Calculated properties

orthorhombic perovskite O<sub>3</sub>ScY (-3% uniaxial deformation along [001], cell otherwise fixed) was studied in DFT-r2SCAN, where its mean NN distance equals 2.099 angstrom, its shortest Sc–neighbor distance in the first coordination shell equals 2.061 angstrom and its largest Sc–ligand distance in the first coordination shell equals 2.118 angstrom.

Fe<sub>8</sub>MnNi<sub>3</sub> (space group Pmmm, no. 47) was studied in SevenNet-0 (machine-learned potential) (remark: without LO-TO splitting), where its highest optical phonon frequency at Γ equals 303 1/cm.

CaInLaLi (space group P-43m, no. 215) was studied in DFT-r2SCAN, where its ΔH<sub>f</sub> equals -0.37 eV/atom.

AtI<sub>7</sub>Sn<sub>4</sub> (space group Cm, no. 8) (at the lattice parameters of Pb<sub>4</sub>AtI<sub>7</sub>) was studied in HSE12, where its calculated minimum direct energy gap equals 2.522 eV and its harmonic mean of the directional hole effective masses equals 1.194 m0.

Within SevenNet-l3i5 (machine-learned potential), AgNi<sub>4</sub>Sn (space group F-43m, no. 216) is found to have a ΔH<sub>f</sub> of -0.06 eV/atom.

C<sub>36</sub>H<sub>32</sub>O<sub>4</sub> (space group P-1, no. 2) (external pressure of 2 GPa) was studied in HSE06+D3(BJ), where its calculated band gap equals 4.15 eV.

Within PET-OMAD-S (machine-learned potential), AgAu<sub>2</sub>Ca<sub>3</sub>Tl<sub>3</sub> (space group P-62m, no. 189) is found to have an incompressibility of 51 GPa.

Hf<sub>3</sub>Si<sub>2</sub> (space group P4/mbm, no. 127) was studied in optB88-vdW, where its ΔH<sub>f</sub> equals -0.75 eV/atom.

Within SevenNet-l3i5+D3(BJ) (machine-learned potential), GdKSSe (space group P2/m, no. 10) is found to have an incompressibility of 42 GPa.

Within N12, Ta5W4Ni (space group P4/mmm) is found to have a density of states within about 0.2 eV of the Fermi energy of 0.862 states/eV per atom.

In4Al3N7 (space group R3m) was studied in r²SCAN+rVV10, where its harmonic mean of the directional hole effective masses equals 0.681 m0.

TiCoGe (space group P-62m) was studied in DFT-r2SCAN (remark: doubtful: it relaxed to a cell whose proportions differ from the given one's by over 8%), where its elastic stiffness c13 equals 142.7 GPa, its elastic stiffness c33 equals 205.7 GPa, its elastic stiffness c44 equals 126.0 GPa, its maximum local spin moment equals 1.392 μB, its ν<sub>VRH</sub> equals 0.279 and its longitudinal acoustic velocity (polycrystalline average) equals 6.215 km/s.

Within DFT (LDA), Ti3Al3CN5 (space group P3m1) is found to have a density of states within about 0.4 eV of the Fermi energy of 0.186 states/eV per atom.

Within DFT-r2SCAN, KAg3ZrSe2S2 (space group Cmm2) (+2% biaxial strain in the (001) plane) is found to have a mean atomic volume of 28.6 A^3/atom.

B<sub>3</sub>Ni<sub>2</sub> (space group P6<sub>3</sub>/mmc, no. 194) was studied in DFT-HSE06, where its calculated band gap equals 0.00 eV.

Within DFT-HSE06, Fe<sub>2</sub>MgO<sub>6</sub>Ta (space group R3, no. 146) (remark: not the ground state) is found to have a maximum local spin moment of 4.178 μB.

Within DFT-HSE06, laurite (RuS<sub>2</sub>) is found to have a calculated band gap of 1.79 eV. Measurements on it find a band gap of 1.22 eV (single crystal, optical absorption).

Within rSCAN, K3In2Br5 (space group I4/mmm) (remark: doubtful: it includes the strain energy of another functional's geometry) is found to have a ΔH<sub>f</sub> of -1.55 eV/atom.

Bi<sub>2</sub>CaO<sub>4</sub> (space group Fd-3m, no. 227) was studied in MACE-MPA-0+D3(BJ) (machine-learned potential), where its incompressibility equals 106 GPa.

CdMg<sub>4</sub>Se<sub>3</sub>Te<sub>2</sub> (space group Cm, no. 8) was studied in MACE-MPA-0 (machine-learned potential), where its incompressibility equals 42 GPa.

Within DFT (LDA), Cd<sub>5</sub>Cu<sub>4</sub>Mn (space group P4/mmm, no. 123) is found to have a density of states within about 0.2 eV of the Fermi energy of 0.402 states/eV per atom and a maximum local spin moment of 3.099 μB.

Within DFT-r2SCAN, Fe2Pd5Ni3 (space group C2/m) is found to have a density of states within about 0.2 eV of the Fermi energy of 0.774 states/eV per atom, a spin polarisation near the Fermi level of -66.49 % and a maximum local spin moment of 3.253 μB.

Within DD-r²SCANH, La4PtO8 (space group Cmmm) is found to have a calculated band gap of 3.86 eV.

Mg3Pb4S3Se4 (space group R3m) was studied in PET-OMAD-S (machine-learned potential), where its frequency of the lowest Γ-point optical mode (negative values denote imaginary frequencies) equals 26.24 1/cm.

Mg3Nb6O11 (space group P-3m1) (-2.25% biaxial strain in the (0001) plane, other dimensions held) was studied in DFT-HSE06, where its mean NN distance equals 2.002 angstrom, its shortest O–neighbor distance in the first coordination shell equals 1.929 angstrom and its largest O–ligand distance in the first coordination shell equals 2.178 angstrom.

Within vdW-DF2, HfRhGe (space group Pnma) is found to have a density of states within about 0.4 eV of the Fermi energy of 0.627 states/eV per atom.

Within MACE-MPA-0 (machine-learned potential), YScIn2N4 (space group R3m) (+1% biaxial strain in the (0001) plane) is found to have a mean atomic volume of 13.3 A^3/atom.

O<sub>3</sub>TiZn (space group Pnma, no. 62) was studied in DFT-r2SCAN, where its calculated band gap equals 2.67 eV. In the lab, O3TiZn (R-3) shows a band gap of 3.1 eV.

GeMo<sub>2</sub>Nb<sub>4</sub>Si<sub>3</sub> (space group Imma, no. 74) was studied in HISS, where its density of states within about 0.4 eV of the Fermi energy equals 0.442 states/eV per atom.

Within DFT-r2SCAN, CuInO (space group P2<sub>1</sub>/m, no. 11) is found to have a mean atomic volume of 17.1 A^3/atom.

Within DFT-HSE06, Al<sub>2</sub>Ge<sub>3</sub> (space group Fmmm, no. 69) is found to have a mean atomic volume of 17.7 A^3/atom.

Within r²SCAN+rVV10, VPt2SSe5 (space group P3m1) (on the lattice of TaPt2SSe5) is found to have a density of states within about 0.2 eV of the Fermi energy of 0.320 states/eV per atom, a spin polarisation near the Fermi level of 60.70 % and a maximum local spin moment of 1.534 μB.